Ge$_{2}$NbSi$_{2}$Ti (C2), biaxial ε$_{∥}$ = +0.8%, (100) plane
functional: DFT-PBE
electronic density of states near the Fermi level (within about 0.2 eV): 0.306 states/eV per atom
total energy per atom referenced to zero strain: 1.858 meV per atom
average in-plane normal stress (+ tensile, − compressive): 2.514 GPa

Mn (Im-3m)
functional: DFT-PBEsol
electronic density of states near the Fermi level (within about 0.2 eV): 2.004 states/eV per atom
average band velocity magnitude at E$_{F}$: 3.345 10⁵ m/s

Cu6GaSn (Pmm2), -1.6% biaxial strain in the (001) plane
functional: DFT-PBE
remark: doubtful: the k-mesh, or the interpolation on it, may be too coarse
electronic density of states near the Fermi level (within about 0.2 eV): 0.273 states/eV per atom

Cd$_{2}$CuTi (P4/mmm), at 16 GPa
functional: DFT-PBEsol
electronic density of states near the Fermi level (within about 0.2 eV): 1.113 states/eV per atom
average band velocity magnitude at E$_{F}$: 3.082 10⁵ m/s

CHf$_{2}$N (R-3m), +3% equibiaxial strain in (11-20), other strain components zero
functional: DFT (LDA)
electronic density of states near the Fermi level (within about 0.2 eV): 0.246 states/eV per atom
average band velocity magnitude at E$_{F}$: 8.423 10⁵ m/s

L12 Pd$_{3}$Ti
functional: DFT-PBE
remark: doubtful
electronic density of states near the Fermi level (within about 0.2 eV): 0.360 states/eV per atom

MoTiN2 (P4/mmm), on the lattice of ZrTiN2
functional: RPBE
electronic density of states near the Fermi level (within about 0.2 eV): 0.771 states/eV per atom
average band velocity magnitude at E$_{F}$: 4.392 10⁵ m/s

CaCoOS (Cmcm)
functional: AM05
electronic density of states near the Fermi level (within about 0.2 eV): 0.709 states/eV per atom
spin polarisation near the Fermi level: -37.49 %
maximum spin magnetic moment on a single atom: 2.024 Bohr magnetons
lab value: CaCoOS (P63mc): ordered moment 2.72 μB (for Co, 8 K, neutron powder diffraction)

CrN$_{4}$Ti$_{3}$ (Pm-3m)
functional: DFT-r2SCAN
electronic density of states near the Fermi level (within about 0.2 eV): 0.392 states/eV per atom
spin polarisation near the Fermi level: 0.15 %
maximum spin magnetic moment on a single atom: 2.662 Bohr magnetons

GePd$_{2}$Pt$_{2}$Si$_{3}$ (Pm), biaxial ε$_{∥}$ = -4.5%, (001) plane
functional: SCAN
electronic density of states near the Fermi level (within about 0.2 eV): 0.286 states/eV per atom

NiAs-type CuSn, at 3 GPa
functional: DFT-PBEsol
electronic density of states near the Fermi level (within about 0.2 eV): 0.321 states/eV per atom
average band velocity magnitude at E$_{F}$: 11.65 10⁵ m/s
intraband plasma frequency ω$_{p}$ (isotropic average): 8.355 eV
intraband plasma frequency ω$_{p}$ (E ∥ ab): 8.691 eV
intraband plasma energy for polarisation parallel to the c axis: 7.638 eV
ρ$_{0λ}$ averaged over transport directions: 8.801 10⁻¹⁶ Ω m²

NbTaS4 (P2/m), at 1 GPa
functional: PBE+D3(BJ)
electronic density of states near the Fermi level (within about 0.2 eV): 0.494 states/eV per atom

AlC$_{2}$GeSc$_{4}$ (P-6m2), [0001] axis strained by +3%, remaining dimensions unchanged
functional: DFT-PBE
electronic density of states near the Fermi level (within about 0.2 eV): 0.452 states/eV per atom
total energy per atom referenced to zero strain: 8.720 meV per atom
uniaxial stress σ (positive in tension): 5.395 GPa

CrO$_{2}$Pt (R-3m)
functional: DFT-PBEsol
remark: not the ground state; doubtful
electronic density of states near the Fermi level (within about 0.2 eV): 0.173 states/eV per atom
average band velocity magnitude at E$_{F}$: 5.835 10⁵ m/s

BiPb$_{2}$ (P6/mmm)
functional: DFT-r2SCAN
remark: doubtful
electronic density of states near the Fermi level (within about 0.2 eV): 0.670 states/eV per atom
average band velocity magnitude at E$_{F}$: 9.622 10⁵ m/s

TaW2 (I4/mmm)
functional: PW91
electronic density of states near the Fermi level (within about 0.2 eV): 0.362 states/eV per atom
average band velocity magnitude at E$_{F}$: 8.296 10⁵ m/s